PBEsol predicts that a (110) film of YAg₂In intermetallic (around 10 angstroms thick, outermost silver swapped out for cadmium) has an average nearest-neighbour interatomic distance of 2.962 Å, a thickness t measured between outermost atomic centres of 8.428 Å and a distance from a substituent to the closest unsubstituted atom of the slab of 3.013 Å.
PBEsol gives Zr4CoPd (space group P4/mcc) a cell volume per atom of 18.6 A^3/atom.
r²SCAN gives the (1 1 0) surface plane of Hf₅TaFe₄ intermetallic (space group P4/mmm) (film 8.8 angstroms in thickness) a surface formation energy of 2.41 J/m2.
rVV10 predicts that a sheet of MgPSe₃ (space group R-3) (2 layers thick) has a directional harmonic mean hole mass ⟨1/mh*⟩⁻¹ of 0.573 m₀.
HSE06 gives the (100) surface of LuZnSn2 (space group P4/nmm) (4.3 Å film) a calculated band gap of 0.00 eV.
rVV10 gives a sheet of indium gallium selenide (InGa₃Se₄) (space group P2/m) (2 layers thick) a conduction band minimum below the vacuum level of 4.70 eV.
r²SCAN gives Hg incorporated on the Ga sublattice (Hg(Ga)) (10-fold site) in La₃Ga₃Al₈ intermetallic (space group Immm) (1 out of 9) a mean density of states in a window of roughly ±0.4 eV centred on EF of 0.307 states/eV per atom.
r2SCAN+rVV10 gives the Pb₂SSe(1 0 0) surface (space group Fmmm) (film 10.6 angstroms in thickness) a calculated band gap of 0.22 eV. In experiments on bulk PbS0.5Se0.5 (alloy, Fm-3m), the band gap is 0.33 eV (300 K).
r²SCAN predicts that a (0001) film of Mg2Sc3Pd4 (about 9 Å thick (on the ordered crystal's own axes), with Zr for the outermost Sc) has an electron work function of 2.71 eV.
PBEsol+DMFT gives Li incorporated on the Cu sublattice (Li(Cu)) (site 2 of 3) in TiCuAl intermetallic (space group Amm2) (1 out of 12) a highest long-lived on-site d-electron moment in the paramagnetic (PM) phase of 0.660 Bohr magnetons and a largest instantaneous d-electron local moment of 1.754 Bohr magnetons.
HISS predicts that GeHfO₈Si₂ (space group Cmm2) has a calculated minimum vertical band gap of 5.761 eV and a directional harmonic mean hole mass ⟨1/mh*⟩⁻¹ of 1.637 m₀.
AM05+U gives a neutral Ru-on-Fe antisite in Mg2RuFeO6 (space group R3) (40-atom cell) (remark: doubtful: the moment doesn't fit the electron count, so bands are partly filled on this k-mesh) a net spin magnetisation per cell of 14.84 Bohr magnetons and a maximum atom-resolved spin moment of 4.113 Bohr magnetons.
HSE06 gives a neutral H interstitial in ScCu8Sn3 (space group P3m1) (36-atom cell, from the pure elements) (remark: doubtful: it includes the strain energy of another functional's geometry) a formation energy of 0.07 eV.
PBEsol gives ZrTiSn intermetallic (space group P4/nmm) a lowest ω_opt(Γ) (< 0 if imaginary) of 83.79 cm-1.
PBEsol gives the (10-10) surface plane of Sc₂Rh₃Ga intermetallic (space group P-3m1) (film 7.6 angstroms in thickness) a mean density of states in a window of roughly ±0.2 eV centred on EF of 0.548 states/eV per atom.
HSE06 predicts that a neutral Ru-on-Si antisite (site 1 of 2) in RuCoNi2Si8 (space group I4/mmm) (24-atom cell, from the pure elements) (remark: doubtful: it includes the strain energy of another functional's geometry) has a formation energy of 0.99 eV.
mBEEF predicts that C incorporated on the Ge sublattice (C(Ge)) (next to 2 Ge and 2 Sn) in Ge₅Si₂Sn₅ (space group Pm) (1 out of 10) has a mean density of states in a window of roughly ±0.4 eV centred on EF of 0.107 states/eV per atom.
rev-vdW-DF2 predicts that a neutral Se-on-Ge antisite (Se(Ge)) (site 6 of 6) in Ge₆SSe₄Te (space group P3m1) (48-atom supercell) has a net spin magnetisation per cell of 0.044 Bohr magnetons and a maximum atom-resolved spin moment of 0.022 Bohr magnetons.
r²SCAN gives L1₂-ordered AgPt₃ a length of lattice vector a of 3.971 Å. Experimentally, it has a = 3.89 Å (L1_2).
MS-PBEl predicts that a neutral missing Te atom (v(Te)) (next to 3 Zr) in zirconium tantalum telluride (Zr₃TaTe₈) (space group R-3m) (24-atom cell, chemical potentials of the pure elements) (remark: doubtful: it includes the strain energy of another functional's geometry) has a formation energy of 2.83 eV.
PBEsol gives a neutral S-on-Sn antisite (S(Sn)) in a sheet of zirconium tin sulfide (ZrSnS₄) (36-atom cell, chemical potentials of the pure elements) a formation energy of 2.56 eV.
BEEF-vdW predicts that Co incorporated on the Ni sublattice (Co(Ni)) in rubidium nickel oxide (Rb₃NiO₂) (space group P4₂/mnm) (1 out of 4) (remark: doubtful: it includes the strain energy of another functional's geometry) has a substitutional energy of -0.19 eV.
PBEsol predicts that Cd₃Mg₂Se₂Te₃ (space group I-4m2) has a cell volume per atom of 31.3 A^3/atom.
PBEsol gives a (0001) film of Ni₂Sn₃ intermetallic (around 11 angstroms thick, outermost nickel swapped out for gold) a mean density of states in a window of roughly ±0.2 eV centred on EF of 0.595 states/eV per atom.